[HSEsol+SOC] LaZn4Ag2 [I4/mmm]: calculated band gap = 0.00 eV
[GW (G0W0@r²SCAN)] Zn₃MgS₄ [P4̄3m, cubic]: calculated band gap = 3.90 eV; vs experiment: Zn0.75Mg0.25S (alloy, P63mc): band gap 3.95 eV (film, 300 K, optical transmission)